Simulation summary

| formula | symmetry | case | expt. | method | remark | result |
|---|---|---|---|---|---|---|
| Ta2V3Cr | R-3m | - | - | r2SCAN meta-GGA | - | volume 14.6 Å³ per atom |
| HfFe4Pd | F-43m | +2.25% shear strain between [110] and [001] | - | DFT (PBEsol) | - | density of states within about 0.2 eV of the Fermi level 0.975 states/eV per atom; spin polarisation near the Fermi level -19.26 %; largest spin moment on one atom 2.014 μB; energy relative to the unstrained cell 2.222 meV/atom; shear stress 2.499 GPa |
| CaScLi2Ga2 | P-3m1 | +1.5% biaxial strain in the (0001) plane | - | DFT (PBEsol) | without LO-TO splitting | highest zone-center phonon frequency 388 cm⁻¹ |
| BaMgZnGa2 | I-4m2 | +2% uniaxial strain along [110] | - | r2SCAN meta-GGA | - | mean transverse strain -0.501 % |
| SrLi | P4/mmm | - | - | DFT (PBEsol) | - | density 2.137 g/cm³; mean distance to the nearest neighbour 3.628 Å; mean distance from Sr to its 12 nearest neighbours 3.814 Å; mean distance from Li to its 12 nearest neighbours 3.814 Å |
| 3R-MoSSe | - | +0.75% biaxial strain in the (0001) plane | - | HSE06+D3(BJ) | - | theoretical smallest direct gap 1.944 eV |
| half-Heusler LiCaP | - | - | - | DFT (PBEsol) | - | mean electron effective mass 0.62 electron masses |
| Ag2HgPbS2Se2 | Fmm2 | - | - | MS2 | - | theoretical band gap 0.00 eV |
| thortveitite-type YPS | - | - | - | r2SCAN meta-GGA | - | formation energy -3.56 eV per atom |
| RbMgAsCl6 | P312 | - | - | AM05 | doubtful: it includes the strain energy of another functional's geometry | formation energy -1.35 eV per atom |
| In4Al3P2Sb5 | R3m | - | - | r2SCAN+rVV10 | - | formation energy -0.22 eV per atom |
| Ta3NbPt4 | Fmm2 | - | - | r2SCAN meta-GGA | - | density of states within about 0.4 eV of the Fermi level 0.736 states/eV per atom; highest zone-centre vibration of the computed cell 223.2 cm⁻¹; energy of mixing from NbPt and TaPt in the Pmma structure -2.421 meV/atom |
| strontium dioxide | Immm | - | SrO2 (I4/mmm): volume = 13.76 Å³/atom (diffraction) | vdW-DF3-opt2 | - | volume 15.1 Å³ per atom |
| ZnTe | F-43m | +2.25% shear strain between [110] and [001] | - | PET-OMAD-S (machine-learned potential) | - | energy relative to the unstrained cell 1.363 meV/atom; shear stress 0.703 GPa |
| Mg2AgAlS4 | I-42m | - | - | DFT (PBEsol) | - | hole mass (harmonic mean over directions) 1.793 m_e; shear modulus (Hill average) 19.44 GPa; Young's modulus (Hill average) 53.02 GPa; elastic constant C11 81.82 GPa; elastic constant C12 58.66 GPa |
| CsRbTl2Hg2S4 | P2 | - | - | DFT (PBEsol) | - | mean electron effective mass 0.38 electron masses |
| NbCo2Zn | Fm-3m | +1.2% biaxial strain in the (001) plane | - | r2SCAN meta-GGA | - | volume 12.9 Å³ per atom |
| ZnInSn | P4/nmm | on the lattice of ZnInGa | - | PET-OMAD-S (machine-learned potential) | - | lowest optical phonon at the zone centre (negative if imaginary) -33.37 cm⁻¹ |
| K2CdGeS4 | I-4 | - | - | SevenNet-0+D3(BJ) (machine-learned potential) | - | elastic constant C11 54.55 GPa; elastic constant C12 23.01 GPa; elastic constant C13 19.45 GPa; elastic constant C33 24.62 GPa; elastic constant C44 8.58 GPa |
| HfZr5N2 | C2 | - | - | HSE06 hybrid DFT | - | theoretical band gap 0.00 eV |
| CdHgSeS | Cc | - | - | Stillinger-Weber (force field) | - | transverse speed of sound in a polycrystal 2.050 km/s; elastic Debye temperature 228.8 K |
| LaPt2Ge2 | I4/mmm | - | LaPt2Ge2 (P21/c): band gap = 0 eV (a metal, no gap) | rev-vdW-DF2 | - | theoretical band gap 0.00 eV |
| CdInSbSe | R3m | - | - | r2SCAN meta-GGA | - | volume 32.2 Å³ per atom |
| Sc3Zr2TiCo6 | Cmmm | -2.4% biaxial strain in the (001) plane | - | DFT (PBEsol) | - | lowest optical phonon at the zone centre (negative if imaginary) 104.3 cm⁻¹ |